First-principles data

Task: estimate the HSE06 result for kiddcreekite (WSnCu6S8).
Answer: theoretical E_gap 1.8 eV

Task: estimate the WC result for In3Ga2AsSb4 (R3m).
Answer: theoretical E_gap 0.0 eV

Q: What does HSE06 give for ferroelectric LiNbO3 (R3c) (+2.4% uniaxial strain along [0001], other dimensions held)?
A: The theoretical E_gap is 5.0 eV.
When unstrained LiNbO3 (R3c) is measured, the optical gap is 3.85 eV (single crystal, congruent composition, absorption edge at 322 nm).

Task: estimate the HSE06 result for AuYSSe (Cmm2).
Answer: theoretical E_gap 1.1 eV

Q: What does HSE06 give for CuInSiTe4 (I-4)?
A: The theoretical E_gap is 1.9 eV.

Task: estimate the HSE06 result for Sc2InAlN4 (P4mm) (+2.25% biaxial strain in the (001) plane).
Answer: theoretical E_gap 1.4 eV

Q: What does HISS give for WTaSiC3 (P3m1)?
A: The theoretical E_gap is 0.0 eV.

Q: What does HSE03 give for Rb3AgI2 (Immm)?
A: The theoretical E_gap is 2.3 eV.

Q: What does PBEsol give for Mo4Pt (R-3m)?
A: The theoretical E_gap is 0.0 eV.

Q: What does WC give for Ti2LaBaO5 (P4/mmm)?
A: The theoretical E_gap is 0.0 eV.

Task: estimate the HSE06 result for BiSrK (P4/nmm).
Answer: theoretical E_gap 1.2 eV

Task: estimate the HSE06 result for LaBa (P-6m2).
Answer: theoretical E_gap 0.0 eV

Task: estimate the PBEsol result for MgCaAsBr (P4/nmm).
Answer: theoretical E_gap 1.3 eV

Task: estimate the MS0 result for AlGa5P5As (P3m1).
Answer: theoretical E_gap 1.8 eV

Q: What does evGW0@r2SCAN give for LaCa4B3O10 (Cm) (10 GPa)?
A: The theoretical E_gap is 7.4 eV.

Task: estimate the DD-r2SCANH result for BaSiTeO6 (P-6c2).
Answer: theoretical E_gap 6.9 eV

Q: What does evGW0@r2SCAN give for AgInTe2 (silver indium ditelluride) (I-42d) (biaxially strained by -2.4% in the (100) plane, cell otherwise fixed)?
A: The theoretical E_gap is 1.0 eV.
Experimentally, unstrained AgInTe2 (chalcopyrite, I-42d) has a band gap of 0.97 eV (300 K).

Task: estimate the PBE0-1/3 result for SnSb2S2Te2 (R3m) (uniaxially strained by +0.8% along [1-100]).
Answer: theoretical E_gap 0.4 eV

Task: estimate the r2SCAN+D3(BJ) result for Bi2AlScO6 (Cm).
Answer: theoretical E_gap 2.7 eV

Q: What does HSE06 give for ordered Sn0.125Si0.875 (Cm) ((001) plane strained biaxially by +1.6%)?
A: The theoretical E_gap is 0.8 eV.

Q: What does HSEsol give for ordered Sr0.5Ca0.5O (I41/amd) (uniaxially strained by -3% along [110])?
A: The theoretical E_gap is 4.9 eV.

Q: What does rVV10 give for Cr4Ru (I4/m) (-2% biaxial strain in the (001) plane)?
A: The theoretical E_gap is 0.0 eV.

Q: What does HSE06 give for Ga2Ag2SeSTe2 (C2) ((001) plane strained biaxially by -0.5%)?
A: The theoretical E_gap is 1.5 eV.

Q: What does HSE12s give for PtSn2NbS8 (P2/m)?
A: The theoretical E_gap is 0.0 eV.

Q: What does r²SCAN give for GeSb3 (R-3m)?
A: The theoretical E_gap is 0.0 eV.

Task: estimate the LDA result for PtTe (R-3m) (uniaxially strained by -2.4% along [1-100]).
Answer: theoretical E_gap 0.0 eV
In the lab, unstrained PtTe (R-3m) shows a band gap of 0 eV (a metal, no gap).

Task: estimate the LDA result for IrHfLiGe (F-43m).
Answer: theoretical E_gap 1.2 eV

Task: estimate the HSE06 result for CaAl2O4 (Cmcm).
Answer: theoretical E_gap 6.3 eV

Task: estimate the HISS result for AlYGe (P-6m2).
Answer: theoretical E_gap 0.0 eV

Q: What does LDA (VWN) give for Nb4GeSiN2 (P-6m2)?
A: The theoretical E_gap is 0.0 eV.

Task: estimate the HSE06 result for NbBaP2O8 (C2/m) (uniaxially strained by +2.25% along [100]) (remark: doubtful: a missing or small moment may come from starting with too little spin, or none).
Answer: theoretical E_gap 0.0 eV

Q: What does PBE0 give for CdRuSrH6 (R3m)?
A: The theoretical E_gap is 4.4 eV.